Calculated properties

Within GGA-PBEsol, MnWB4 (Immm, No. 71) (remark: doubtful) is found to have a lowest optical phonon frequency at Γ (imaginary shown as negative) of -48.65 cm⁻¹.

Within PET-MAD-S 1.6 (machine-learned potential), Sr2Mg5Ga3 (Amm2, No. 38) is found to have a Debye temperature ΘD from the average sound velocity of 269.8 K.

Within GGA-PBEsol, Ca3GaAsO3 (P63/mmc) is found to have a calculated energy gap of 0.7 eV.

hcp Fe (P63/mmc) was studied in GGA-PBEsol, where its DOS within ~0.2 eV of EF equals 1.195 states/eV per atom and its average vF equals 3.771 10⁵ m/s.

Al4AsP3 (P3m1, No. 156) was studied in LDA, where its lowest optical phonon frequency at Γ (imaginary shown as negative) equals 66.44 cm⁻¹, its mean clamped-ion dielectric constant equals 8.731 and its zero-frequency electronic refractive index (directional average) equals 2.955.

As measured, LiAlSi2O6 (spodumene, C2/c) has a formation enthalpy of -3053.5 kJ/mol, or -3.1647 eV/atom (298.15 K). Within LDA, LiAlSi2O6 (C222, No. 21) (remark: doubtful: it includes the strain energy of another functional's geometry) is found to have an E_form of -3.0 eV per atom.

Rh5Ru (P4/mmm) was studied in MS-PBEl, where its average volume per atom equals 14 Å^3/atom.

Within GGA-PBEsol, MoCr7 (I4/mmm, No. 139) is found to have a lowest optical phonon frequency at Γ (imaginary shown as negative) of 173.9 cm⁻¹.

Within GGA-PBEsol, CdTi4SnC2 (P-6m2) is found to have an elastic constant C33 of 252.3 GPa, an elastic constant C44 of 72.94 GPa, a Poisson's ratio (Voigt–Reuss–Hill average) of 0.231, a polycrystalline longitudinal sound velocity of 6.355 km s⁻¹, an isotropic aggregate VS of 3.758 km s⁻¹ and a Debye temperature ΘD from the average sound velocity of 507.7 K.

In experiments on unstrained RbMgCl3 (P63/mmc), the volume is 25.54 Å³/atom (diffraction). cubic rubidium magnesium chloride ((110) biaxial strain, ε = +1%) was studied in PBEsol+D3, where its average volume per atom equals 25 Å^3/atom.

Within GGA-PBEsol, Y3RuAl3Si2 (P-62m, No. 189) is found to have a compression modulus of 102 GPa.

Co2Mn3O8 (P63mc, No. 186) was studied in GGA-PBEsol (remark: not the ground state), where its Hill shear modulus equals 86.06 GPa, its Hill Young's modulus EH equals 226.3 GPa, its elastic constant C11 equals 362.6 GPa, its elastic constant C12 equals 165.3 GPa, its elastic constant C13 equals 139.1 GPa and its elastic constant C33 equals 256.3 GPa.

Within r²SCAN, PdNiGeSi (Pmc21) is found to have a DOS within ~0.2 eV of EF of 0.271 states/eV per atom.

Within PET-OMAD-S (machine-learned potential), ScPd2Ga (P4/mmm) (remark: without LO-TO splitting) is found to have a highest Γ-point phonon frequency of 265 cm⁻¹.

In4AlBi3Sb2 (C2) was studied in SevenNet-0 (machine-learned potential), where its isotropic aggregate VS equals 1.303 km s⁻¹ and its Debye temperature ΘD from the average sound velocity equals 130.5 K.

SrAl3Si (I4mm) was studied in HSE06 (remark: without LO-TO splitting), where its highest Γ-point phonon frequency equals 379 cm⁻¹.

KRbCdSnCl6 (R3, No. 146) was studied in vdW-DF3-opt2, where its calculated energy gap equals 2.2 eV.

Within r²SCAN, VRuAs (F-43m, No. 216) is found to have a unit-cell parameter a of 5.750 Å, a ρ of 7.930 g/cm^3 and a mean NN distance of 2.490 Å.

Within r²SCAN, Rh2CdIn3 (Fmmm, No. 69) is found to have an average volume per atom of 21 Å^3/atom.

Mg4SnS4Te (R3m, No. 160) was studied in GGA-PBEsol, where its electron effective mass m* equals 0.35 mₑ.

Sc2HfAu2 (P-3m1, No. 164) was studied in GGA-PBEsol, where its DOS within ~0.2 eV of EF equals 1.081 states/eV per atom, its Hill shear modulus equals 24.87 GPa, its Hill Young's modulus EH equals 69.19 GPa, its elastic constant C11 equals 145.7 GPa, its elastic constant C12 equals 105.9 GPa and its elastic constant C13 equals 81.85 GPa.

Within OFR2, Ga4NSb3 (Pmm2) is found to have a DOS within ~0.2 eV of EF of 0.099 states/eV per atom.

Within HSE06, VMo (Cmmm) (remark: doubtful: it includes the strain energy of another functional's geometry) is found to have an E_form of -0.1 eV per atom.

Fr2Rb2CuAg3Te4 (Cm, No. 8) was studied in HSEsol, where its mh* (harmonic average over directions) equals 0.208 mₑ and its energy relative to the composition-weighted average of FrRbAg2Te2 and FrRbCu2Te2 in their P-3m1 forms equals 8.202 meV atom⁻¹.